First-principles data

We ran r2SCAN+D3(BJ) on C6H4BrNO (P21, #4) (pressurized to 2 GPa) (remark: doubtful: this method may have relaxed the cell to another structure than the given one) and found that its lattice parameter along the a axis is 6.676 Å and its cell parameter along the c axis is 11.35 Å. As measured, C6H4BrNO (P21) has a = 6.436, b = 3.837, c = 12.878 Å (single crystal, 100 K, single-crystal diffraction, on the paper's own axes).

When Zr2AuAg (Pmma, #51) is calculated with r2SCAN meta-GGA, the lattice parameter along the a axis is 4.963 Å, the lattice parameter b is 4.962 Å, the cell parameter along the c axis is 6.475 Å, the calculated density is 10.15 g cm⁻³ and the average nearest-neighbour interatomic distance is 2.878 Å.

When Cd6BeS3Te4 (R3m, #160) (pressurized to 2 GPa) is calculated with HSE06 hybrid DFT, the lattice parameter along the a axis is 4.271 Å, the cell parameter along the c axis is 74.35 Å, the calculated density is 5.472 g cm⁻³, the average nearest-neighbour interatomic distance is 2.557 Å, the shortest Be–neighbor distance in the first coordination shell is 2.402 Å and the longest Be–neighbour distance in the first coordination sphere is 2.556 Å.

We ran r2SCAN meta-GGA on TiVMo2O6 (R3, #146) (uniaxial strain ε = -1% along [0001]) and found that its lattice parameter along the a axis is 4.923 Å, its cell parameter along the c axis is 15.00 Å, its calculated density is 6.121 g cm⁻³, its average nearest-neighbour interatomic distance is 1.998 Å, its shortest Ti–neighbor distance in the first coordination shell is 1.963 Å and its longest Ti–neighbour distance in the first coordination sphere is 2.109 Å.

We ran GGA-PBEsol on Zr5PtFe4 (P4/mmm) (no spin) and found that its lattice parameter along the a axis is 3.113 Å, its cell parameter along the c axis is 16.34 Å, its calculated density is 9.171 g cm⁻³ and its average nearest-neighbour interatomic distance is 2.726 Å.

We ran r2SCAN+rVV10 on GeBi2Te4 (R-3m, #166) (uniaxial strain ε = -3.6% along [11-20]) and found that its lattice parameter along the a axis is 4.318 Å, its cell parameter along the c axis is 42.69 Å, its calculated density is 7.404 g cm⁻³, its average nearest-neighbour interatomic distance is 3.001 Å, its shortest Bi–neighbor distance in the first coordination shell is 3.027 Å and its longest Bi–neighbour distance in the first coordination sphere is 3.252 Å. Experiment gives unstrained GeBi2Te4 (R-3m) a = 4.28, c = 39.2 Å (diffraction). Experiment gives unstrained GeBi2Te4 (hexagonal, R-3m) a density of 7.54 g/cm³.

When Zr2PdSi2 (Immm, #71) (pressurized to 1.5 GPa) is calculated with r2SCAN meta-GGA, the lattice parameter along the a axis is 3.799 Å, the lattice parameter b is 5.391 Å, the cell parameter along the c axis is 8.222 Å, the calculated density is 6.805 g cm⁻³, the average nearest-neighbour interatomic distance is 2.549 Å and the shortest Pd–neighbor distance in the first coordination shell is 2.429 Å.

When pyrochlore Ca2Ru2O7 is calculated with r2SCAN meta-GGA, the lattice parameter along the a axis is 10.18 Å, the calculated density is 4.965 g cm⁻³ and the average nearest-neighbour interatomic distance is 2.002 Å. Experiment gives it a = 10.197 Å (cubic pyrochlore, single crystal, 300 K, single-crystal X-ray diffraction).

We ran HSE06 hybrid DFT on MgAl2Se2S2 (P-4, #81) and found that its lattice parameter along the a axis is 5.655 Å, its cell parameter along the c axis is 10.41 Å, its calculated density is 2.996 g cm⁻³ and its average nearest-neighbour interatomic distance is 2.343 Å.

We ran r2SCAN meta-GGA on D022 NbPd3 (I4/mmm, #139) (under biaxial strain of -2.4% in the (001) plane) and found that its lattice parameter along the a axis is 3.811 Å, its cell parameter along the c axis is 8.238 Å, its calculated density is 11.44 g cm⁻³, its average nearest-neighbour interatomic distance is 2.695 Å, its shortest Nb–neighbor distance in the first coordination shell is 2.695 Å and its longest Nb–neighbour distance in the first coordination sphere is 2.806 Å. Experiment gives unstrained NbPd3 (I4/mmm) a = 3.895, c = 7.913 Å (diffraction).

We ran r2SCAN meta-GGA on Ti2VMoC4 (C2/m, #12) and found that its lattice parameter along the a axis is 10.10 Å, its lattice parameter b is 3.022 Å, its cell parameter along the c axis is 5.233 Å, its calculated density is 6.136 g cm⁻³, its average nearest-neighbour interatomic distance is 2.120 Å and its β angle of the conventional unit cell is 99.98 °.

We ran GGA-PBEsol on GaAlP2 (P3m1, #156) and found that its lattice parameter along the a axis is 3.847 Å, its cell parameter along the c axis is 12.66 Å, its calculated density is 3.247 g cm⁻³ and its average nearest-neighbour interatomic distance is 2.359 Å.